Simulation summary

AlBNAs (space group R3m) | PBEsol | lowest optical phonon at the zone centre (negative if imaginary): 151.5 cm⁻¹
rock-salt PbTe (space group Fm3̄m, cubic) | optB88-vdW | volume: 35.8 Å³/atom; vs lab value: volume = 33.61 Å³/atom (298 K, diffraction)
BeSe₂Zn (space group R3m, rhombohedral), (0001) in-plane biaxial strain of +1% | PBEsol | volume: 19.9 Å³/atom
AgCuRhRu (space group F4̄3m, cubic) | PBEsol | energy of formation: 0.58 eV/atom